According to r2SCANh, CdGaPS (R3m) has a high-frequency relative permittivity of 7.08, a frequency of the softest optical mode at the Brillouin-zone center of 60 cm⁻¹ and a highest Γ-point phonon frequency including LO–TO splitting of 378 cm⁻¹.
At the r2SCAN level, AgPbZn₂O₄ (I4̄2m) shows a density of 7.27 g/cm³, a decomposition energy (negative if stable) of 166 meV/atom, a cohesive energy per atom of 3.52 eV per atom and a DOS at E_F of 0.18 per eV per atom.
According to r2SCAN+D4, Te₂SeO₇ (Pmn2₁) has a magnetic moment of 0.00 μ_B/atom.
At the HSE06 level, LiB₃O₂N₂ (P2₁/m) shows a volume of 10.6 Å^3/atom.
According to r2SCAN+rVV10, Cs₂Cd₅SnSe₈ (C2/c) (temperature: 300) has a κ_L along the highest-κ direction at 300 K (r2SCAN, BTE) of 0.39 W m⁻¹ K⁻¹, an isotope-pure κ_ph at T = 300 K, averaged over directions (BTE, r2SCAN) of 0.35 W m⁻¹ K⁻¹, a four-phonon scattering rate of heat-carrying phonons normalized to their total rate at 300 K (Boltzmann equation, r2SCAN functional) of 27.7 %, a Λ_50 at 300 K (phonon BTE, r2SCAN) of 4.6 nm, a κ_L along a at 300 K (BTE, r2SCAN) of 0.38 W m⁻¹ K⁻¹ and a lattice thermal conductivity along the b axis at 300 K (BTE, r2SCAN) of 0.39 W m⁻¹ K⁻¹.
At the r2SCAN+rVV10 level, Ba₄PtP₂ (I4̄2d) shows a volume of 32.2 Å^3/atom.
At the r2SCAN level, the (210) surface of Ca3MgO (Pm-3m) shows a work function Φ of 2.93 eV.
At the PBEsol level, Ru₄Pd₂Ag₇Zn₂Ge₃ (P4/mmm) shows an incompressibility of 159 GPa.
According to r2SCAN, Mn₃Co₃Sb₄Te₂ (P3̄m1) has a maximum local moment m_max of 4.34 μ_B, a μ_0M_s of 0.34 T, an abs((N_↑ − N_↓)/(N_↑ + N_↓)) at E_F of 8 % and an E(lowest non-FM order) − E(FM) of -33 meV per magnetic atom.
At the r2SCAN level, Ge₂Si₂IBr (P2/m) shows a minimum splitting between the top two valence bands near the VBM of 0.00 eV, a minimum eigenvalue of the hole effective-mass tensor of 0.21 m0, an effective hole mass m_h* along the direction of largest mass of 2.83 m0, a magnitude of the exchange splitting of the valence band edge of 0.00 eV, a separation ΔE between the top valence band and the next lower band at the hole band edge of 0.07 eV and an average in-plane hole effective mass (r2SCAN) of 0.32 m0.
At the r2SCAN+rVV10 level, Cs₂Cd₇SnSe₁₀ (C2/c) shows a shear elastic modulus of 10 GPa and a modulus of elasticity of 28 GPa.
According to Ziman's formula (on r2SCAN's electron-phonon coupling, with PBEsol's spin-orbit correction), HfAl3 (I4/mmm) (spin-orbit: if heavy) has a (1/ρ)(dρ/dT) of the phonon-limited resistivity at 300 K in r2SCAN with any SOC correction of 0.391 % per K.
At the r2SCAN level, Be₂PdSe₂S (P4̄m2) shows a density of 4.91 g/cm³, a decomposition energy (negative if stable) of 37 meV/atom and a cohesive energy per atom of 4.10 eV per atom.
According to HSE06, K5Na2LiSi8 (Pbca) has a calculated minimum vertical gap between the valence and conduction bands of 2.23 eV.
At the r2SCAN level, the (0001) surface plane of BaGe₂B₆ (R3m) (remark: may be polar) shows a surface energy γ of 0.98 J/m^2.
According to HSE06, PtSnO4 (Pmn21) has a calculated minimum vertical gap between the valence and conduction bands of 3.16 eV.
According to r2SCAN with the gap of HSE06, with independent particles, Rb₃Y₂ScSe₂S₄ (P3̄m1) has an optical constant k of the film at 193 nm of 0.92 and a film RI at 193 nm of 2.20.
At the r2SCAN level, the (101̄1) surface plane of LiAuGe₂Cl₆ (R3̄) (remark: may be polar) shows a surface energy γ of 0.16 J/m^2.
According to r2SCAN+D4, GeTe (Cmc2₁) has a volume of 28.1 Å^3/atom. Measurements on GeTe (Fm-3m) find a volume of 27.16 Å³/atom (diffraction).
According to HSE06+D3, K₂BaTiO₄ (Pnma) has a magnetic moment of 0.00 μ_B/atom.
At the r2SCAN+rVV10 level, GaAl₃P₄ (Cm) shows a magnetic moment of 0.00 μ_B/atom.
At the a Pourbaix diagram (r2SCAN, with tabulated energies of ions and oxides) level, K₃PdAu₅ (P3̄m1) (pH: 7) shows a Pourbaix decomposition energy at pH 7 and 1.23 V of 1.13 eV per atom, a dissolved plus gaseous atom fraction on an O- and H-free basis (pH = 7, E = 1.23 V) of 33 % and a volume of oxygen-bearing solid decomposition products relative to the original volume at 1.23 V and pH 7 of 0.1.
At the r2SCAN+U, an upper bound level, Y2Mo2O7 (I41/a) shows a stabilisation energy of the polar phase relative to the non-polar reference of 0.0 meV/atom and a polarisation switching energy barrier E_b of 0.0 meV/atom.
At the HSE06 level, Zr₂O₃S (Pcca) shows a calculated minimum vertical gap between the valence and conduction bands of 2.02 eV.
At the r2SCAN level, La₃Ge₆N₁₁ (P4bm) shows a magnetic moment of 0.00 μ_B/atom.
According to r2SCAN+rVV10, BaZrCl6 (R-3) has a density of 3.09 g/cm³, a decomposition energy (negative if stable) of 41 meV/atom and a cohesive energy per atom of 4.47 eV per atom. In experiments on BaZrCl6 (phase not stated), the density is 3.15 g/cm³ (298 K).
At the HSE06 level, Rb₂InGaTe₄ (I4̄2m) shows a calculated band gap E_g of 1.68 eV.
According to r2SCAN, HgZnI₄ (I4̄) has a formation enthalpy of -0.54 eV per atom.
According to HSE06, Ca₂Ga₃Si₃O₁₂F (P2₁/m) has a calculated band gap E_g of 5.66 eV.
At the r2SCAN+U level, BeTiBO₄ (Aea2) shows a formation enthalpy of -2.93 eV per atom.
At the r2SCAN level, the (101̄1) surface plane of Mg₃SiB₄ (P6̄m2) shows a surface energy γ of 1.50 J/m^2.
At the r2SCAN level, Ag4ZnAl3 (P-6m2) shows a magnetic moment of 0.00 μ_B/atom.